Compound & Space group & System & Functional & Theoretical direct gap E_g,dir [eV] & measured \\
\hline
SnO2 (tin dioxide) & Pccn & - & r2SCAN0 & 3.281 & SnO2 (P42/mnm): band gap = 3.5 eV (n-type electrode) \\
HfSSe & P3m1 & - & optB88-vdW & 1.579 & - \\
GeSiO4 & Cmmm & +1.6% biaxial strain in the (001) plane & HSE06@PBE & 4.442 & - \\
Lu3CuS3Te2 & P-62m & +1.5% biaxial strain in the (10-10) plane & r2SCAN+D4 & 1.958 & - \\
Sn3PO4F3 & R3 & -0.5% biaxial strain in the (0001) plane & LDA & 3.655 & Sn3PO4F3 (R3): optical gap = 4.31 eV (at room temperature, by diffuse reflectance, on a powder) \\
InGaAl2O6 & R3 & +2.4% biaxial strain in the (0001) plane, other dimensions held & PBE0@PBE & 4.927 & - \\
Sr2TiSnO6 & Fm-3m & on the lattice of Ba2TiSnO6 & HSEsol & 4.255 & - \\
InGaAl8As10 & Cm & +1% biaxial strain in the (100) plane & HSE06@PBE & 1.790 & - \\
MgCd2Se3 & P3m1 & P3m1 order with 33% unlike pairs & rSCAN & 1.399 & - \\
PbSiC2 & P3m1 & -1.5% biaxial strain in the (10-10) plane & GW (G0W0@PBE) & 1.308 & - \\
InI (indium(I) iodide) & Cmcm & -0.8% uniaxial strain along [010] & r2SCAN+D3(BJ) & 1.591 & - \\
CsRbAl2BrCl5 & Imm2 & on the lattice of CsRbTl2BrCl5 & PBEsol & 2.530 & - \\
LiBiO2 & P-6m2 & - & LDA & 1.473 & - \\
GeAsSe & - & free-standing 2D crystal, +1% biaxial strain in its plane & HSE06+D3(BJ) & 2.752 & - \\
ScAl2InO6 & R3 & on the lattice of ScInGa2O6 & LDA & 3.308 & - \\
ScCu2InO4 & C2/m & +3% biaxial strain in the (010) plane & PBE0 & 3.273 & - \\